First-principles data

cubic MnV₃N (Pm3̄m)
functional: DFT-r2SCAN
volume: 12 Å³/atom

tetragonal Ca₃BN₃ (P4/mmm)
functional: DFT-PBE
volume: 15 Å³/atom
measured: volume = 14.78 Å³/atom (diffraction)

orthorhombic Mo₃TaB₂C₂ (Amm2)
functional: DFT-r2SCAN
volume: 11 Å³/atom

CsOsTeO6 (P4122)
functional: HSE06+D3
volume: 14 Å³/atom

cubic PdRhY₂ (Fm3̄m)
functional: DFT-r2SCAN
volume: 21 Å³/atom

TiVCl2F4 (P1)
functional: r²SCAN+U
volume: 16 Å³/atom

triclinic ReNbO₆ (P1̄)
functional: r²SCAN+rVV10
volume: 13 Å³/atom

orthorhombic Pd₂TeCl₂ (Imm2)
functional: optB86b-vdW
volume: 22 Å³/atom

hexagonal Al₃Zr₂C₄ (P6̄m2)
functional: DFT-r2SCAN
volume: 12 Å³/atom

orthorhombic MnPF₇ (Imma)
functional: r²SCAN+U
volume: 14 Å³/atom

hexagonal Sn₅Au₄ (P6₃/mmc)
functional: DFT-r2SCAN
volume: 24 Å³/atom

hexagonal AlKSiO₄ (P6₃)
functional: DFT-r2SCAN
volume: 14 Å³/atom
measured: AlKSiO4 (P31c): volume = 14.32 Å³/atom (diffraction)

orthorhombic Be₅Se₃S₂ (Cmc2₁)
functional: DFT-HSE06
volume: 16 Å³/atom

monoclinic Ca₃C₃S (Cm)
functional: DFT-r2SCAN
volume: 17 Å³/atom

monoclinic IrBrCl₂ (C2/m)
functional: r²SCAN+rVV10
volume: 23 Å³/atom

Li4Mn3Ge2P6 (C222)
functional: DFT-r2SCAN
volume: 18 Å³/atom

rhombohedral As₄Te₃ (R3̄m)
functional: r²SCAN+rVV10
volume: 26 Å³/atom

WSeICl2 (Immm)
functional: r²SCAN+rVV10
volume: 27 Å³/atom

Rb4K2Kr3Te3 (I4/mmm)
functional: DFT-r2SCAN
volume: 40 Å³/atom

MnF4 (Fdd2)
functional: r²SCAN+rVV10
volume: 11 Å³/atom

NpSiO4 (I41/amd)
functional: DFT-PBE
volume: 13 Å³/atom

Ba2AgFeO5 (P4/mmm)
functional: DFT-r2SCAN
volume: 14 Å³/atom

monoclinic Hg₂YNaS₄ (C2/m)
functional: DFT-r2SCAN
volume: 25 Å³/atom

tetragonal Co₂Mn (I4/mmm)
functional: DFT-PBE
volume: 11 Å³/atom

MgS3 (P-421m)
functional: DFT-r2SCAN
volume: 30 Å³/atom

orthorhombic Fe₃Sr₂As₄ (Ccce)
functional: DFT-r2SCAN
volume: 21 Å³/atom

tetragonal CrRh₂Ge (I4/mmm)
functional: DFT-r2SCAN
volume: 14 Å³/atom

TaI2Cl3 (Pmmn)
functional: r²SCAN+D4
volume: 38 Å³/atom

hexagonal titanium monosulfide (TiS) (P6̄m2)
functional: DFT-PBE
volume: 15 Å³/atom
measured: TiS (R-3m): volume = 14.86 Å³/atom (diffraction)

hexagonal SnHgCa (P6₃mc)
functional: DFT-r2SCAN
volume: 26 Å³/atom

orthorhombic Be₂OsB₂ (Imm2)
functional: DFT-PBE
volume: 8 Å³/atom

LaBi3O4Te2 (Cmcm)
functional: r²SCAN+D4
volume: 21 Å³/atom